We ran PBEsol on B19 WIr (Pmma) (+0.75% biaxial strain in the (001) plane) and found that its a-axis length is 4.474 Å, its b is 2.777 Å, its c-axis length is 4.785 Å, its ρ is 21.01 g/cm3, its mean nearest-neighbour distance is 2.729 Å and its minimum first-shell distance around W is 2.729 Å. In the lab, WIr (Pmma) shows a = 4.452, b = 2.76, c = 4.811 Å (diffraction, on the paper's own axes). We ran r2SCAN on KO₃Br (R3m, #160) (+1.2% biaxial strain in the (0001) plane) and found that its a-axis length is 6.027 Å, its ρ is 3.272 g/cm3, its mean nearest-neighbour distance is 1.919 Å, its minimum first-shell distance around K is 2.899 Å, its longest K–X distance (X = first-shell neighbor) is 3.072 Å and its strain component in the direction normal to (0001) is -1.383 %. In the lab, unstrained KO3Br (R3m) shows a = 6.014, c = 8.156 Å and a density of 3270 kg/m³, or 3.27 g/cm³ (291 K). When lithium hydride (Fm3̄m, #225) (at 5 GPa) is calculated with PBEsol, the a-axis length is 3.830 Å, the ρ is 0.939 g/cm3, the mean nearest-neighbour distance is 1.915 Å, the minimum first-shell distance around H is 1.915 Å, the longest H–X distance (X = first-shell neighbor) is 1.915 Å and the ΔV/V is -10.38 %. When LiH (NaCl type, Fm-3m) at ambient pressure is measured, a = 4.08 Å (298 K). When LiH (cubic, Fm-3m) at ambient pressure is measured, the density is 0.78 g/cm³ (298 K). We ran PBEsol on MgZnO₂ (P3m1, #156) (+3% uniaxial strain along [0001]) and found that its a-axis length is 3.238 Å, its c-axis length is 5.284 Å, its ρ is 4.212 g/cm3, its mean nearest-neighbour distance is 1.978 Å, its minimum first-shell distance around O is 1.968 Å and its longest O–X distance (X = first-shell neighbor) is 2.000 Å. When half-Heusler ScNiSb (-0.5% biaxial strain in the (111) plane) is calculated with PBEsol, the a-axis length is 6.022 Å, the ρ is 6.855 g/cm3, the mean nearest-neighbour distance is 2.604 Å, the minimum first-shell distance around Sc is 2.604 Å, the longest Sc–X distance (X = first-shell neighbor) is 2.621 Å and the strain component in the direction normal to (111) is 0.331 %. In experiments on unstrained ScNiSb (F-43m), a = 6.07 Å (X-ray diffraction). We ran PBEsol on W₃Mo (P4₂/mmc, #131) and found that its a-axis length is 5.040 Å, its c-axis length is 4.995 Å, its ρ is 16.95 g/cm3 and its mean nearest-neighbour distance is 2.583 Å. When AlB2-type hafnium diboride is calculated with r2SCAN, the a-axis length is 3.133 Å, the c-axis length is 3.479 Å, the ρ is 11.23 g/cm3 and the mean nearest-neighbour distance is 2.042 Å. Measurements on HfB2 (P6/mmm) find a = 3.141, c = 3.47 Å (ZrB2 type, hexagonal, X-ray diffraction) and a density of 11.2 g/cm³ (ceramic, bulk density). We ran r2SCAN on BaCu2Se2 (I4/mmm) and found that its a-axis length is 4.041 Å, its c-axis length is 13.18 Å, its ρ is 6.517 g/cm3, its mean nearest-neighbour distance is 2.680 Å, its minimum first-shell distance around Se is 2.504 Å and its longest Se–X distance (X = first-shell neighbor) is 2.504 Å. In experiments on it, a = 4.04, c = 13.185 Å (diffraction). We ran PBEsol on zincblende cadmium(II) telluride (F4̄3m, #216) (at 4 GPa) and found that its a-axis length is 6.303 Å, its ρ is 6.367 g/cm3, its mean nearest-neighbour distance is 2.729 Å, its minimum first-shell distance around Cd is 2.729 Å, its longest Cd–X distance (X = first-shell neighbor) is 2.729 Å and its ΔV/V is -7.547 %. In experiments on CdTe (F-43m) at ambient pressure, a = 6.481 Å. In experiments on CdTe (cubic, F-43m) at ambient pressure, the density is 5.86 g/cm³. When fcc copper is calculated with PBEsol, the a-axis length is 3.562 Å, the ρ is 9.337 g/cm3, the mean nearest-neighbour distance is 2.519 Å, the minimum first-shell distance around Cu is 2.519 Å and the longest Cu–X distance (X = first-shell neighbor) is 2.519 Å. In the lab, it shows a = 3.615 Å (291 K, X-ray diffraction) and a density of 8.93 g/cm³ (cubic, 298 K). We ran PBEsol on CaCu5-type YCu5 (P6/mmm) and found that its a-axis length is 4.963 Å, its c-axis length is 4.026 Å, its ρ is 7.863 g/cm3 and its mean nearest-neighbour distance is 2.536 Å. In the lab, it shows a = 5.005, c = 4.097 Å (diffraction). We ran r2SCAN on rocksalt barium sulphide (Fm3̄m, #225) and found that its a-axis length is 6.422 Å, its ρ is 4.249 g/cm3, its mean nearest-neighbour distance is 3.211 Å, its minimum first-shell distance around Ba is 3.211 Å and its longest Ba–X distance (X = first-shell neighbor) is 3.211 Å. As measured, it has a = 6.37 Å (face-centered cubic) and a density of 4.3 g/cm³ (cubic, 293 K). We ran PBEsol on TaVN (P4/nmm) and found that its a-axis length is 3.043 Å, its c-axis length is 7.355 Å, its ρ is 11.99 g/cm3 and its mean nearest-neighbour distance is 2.104 Å. When InGaNAs (Pmm2) is calculated with PBEsol, the a-axis length is 3.537 Å, the b is 3.851 Å, the c-axis length is 5.453 Å, the ρ is 6.114 g/cm3 and the mean nearest-neighbour distance is 2.174 Å. When InGaBAs₃ (Imm2, #44) is calculated with r2SCAN, the a-axis length is 3.852 Å, the b is 3.852 Å, the c-axis length is 17.16 Å, the ρ is 5.481 g/cm3 and the mean nearest-neighbour distance is 2.343 Å. We ran PBEsol on ScInN₂ (P3m1, #156) and found that its a-axis length is 3.533 Å, its c-axis length is 5.459 Å, its ρ is 5.283 g/cm3 and its mean nearest-neighbour distance is 2.108 Å.